First-principles data

compound & symmetry & theory & result & observed \\
\hline
trigonal Pb$_2$CdTe$_3$ & No. 164 & PBEsol & Hill-averaged shear modulus G$_H$ 19.34 GPa; E$_{VRH}$ 51.17 GPa; elastic modulus C$_{11}$ 72.25 GPa; elastic modulus C$_{12}$ 32.51 GPa; elastic modulus C$_{13}$ 39.56 GPa; elastic modulus C$_{33}$ 65.56 GPa & - \\
tetragonal InGa$_2$P$_3$ & No. 119 & PET-OMAD-S (machine-learned potential) & Hill-averaged shear modulus G$_H$ 36.56 GPa; E$_{VRH}$ 93.87 GPa; elastic modulus C$_{11}$ 129.3 GPa; elastic modulus C$_{12}$ 31.24 GPa; elastic modulus C$_{13}$ 56.18 GPa; elastic modulus C$_{33}$ 105.9 GPa & - \\
β-Y$_2$Si$_2$O$_7$ & - & PBEsol & Hill-averaged shear modulus G$_H$ 59.50 GPa; E$_{VRH}$ 157.0 GPa; polycrystalline Poisson's ratio ν (Hill average) 0.319; aggregate compressional wave velocity V$_P$ 7.457 km s⁻¹; transverse acoustic velocity v$_T$ in polycrystalline form 3.842 km s⁻¹ & shear modulus 65 GPa, Young's modulus 170 GPa, Poisson's ratio 0.32 \\
half-Heusler ScPdSb & - & PET-OMAD-S (machine-learned potential) & Hill-averaged shear modulus G$_H$ 44.13 GPa; E$_{VRH}$ 115.6 GPa; elastic modulus C$_{11}$ 145.9 GPa; elastic modulus C$_{12}$ 78.76 GPa; elastic modulus C$_{44}$ 52.98 GPa; polycrystalline Poisson's ratio ν (Hill average) 0.310 & - \\
hexagonal RuIr & No. 187 & PET-OMAD-S (machine-learned potential) & Hill-averaged shear modulus G$_H$ 195.7 GPa; E$_{VRH}$ 495.4 GPa; elastic modulus C$_{11}$ 639.0 GPa; elastic modulus C$_{12}$ 188.6 GPa; elastic modulus C$_{13}$ 216.9 GPa; elastic modulus C$_{33}$ 651.9 GPa & - \\
MgHgS2 & P-4m2 & PET-OMat-S (machine-learned potential) & Hill-averaged shear modulus G$_H$ 17.53 GPa; E$_{VRH}$ 47.31 GPa; elastic modulus C$_{11}$ 82.51 GPa; elastic modulus C$_{12}$ 31.10 GPa; elastic modulus C$_{13}$ 45.55 GPa; elastic modulus C$_{33}$ 61.72 GPa & - \\
tetragonal AlGaP$_2$ & No. 115 & PET-OMAD-S (machine-learned potential) & Hill-averaged shear modulus G$_H$ 43.71 GPa; E$_{VRH}$ 111.0 GPa; highest Gamma-point phonon wavenumber of the calculated cell 426.1 cm⁻¹; mixing energy relative to GaP and AlP in the F$\bar{4}$3m structure 3.785 meV atom⁻¹; polycrystalline Poisson's ratio ν (Hill average) 0.270; aggregate compressional wave velocity V$_P$ 6.540 km s⁻¹ & - \\
ordered In$_{0.25}$Ga$_{0.25}$Al$_{0.5}$N & P$\bar{4}$2m, #111 & PET-OMAD-S (machine-learned potential) & Hill-averaged shear modulus G$_H$ 87.16 GPa; E$_{VRH}$ 224.0 GPa; elastic modulus C$_{11}$ 252.1 GPa; elastic modulus C$_{12}$ 131.1 GPa; elastic modulus C$_{13}$ 140.5 GPa; elastic modulus C$_{33}$ 233.7 GPa & - \\